{"formula": "MgAg2In", "sg": "No. 225", "xc": "GGA-PBEsol", "remark": "without LO-TO splitting", "ω_max(Γ) [cm^-1]": 207}
{"formula": "vacancy-ordered double perovskite Rb2SnCl6", "sg": "No. 225", "xc": "MACE-MPA-0 (machine-learned potential)", "formation energy from the elements [eV atom⁻¹]": -1.62, "experiment": "formation enthalpy -1529 kJ/mol (powder, 298 K, solution calorimetry)"}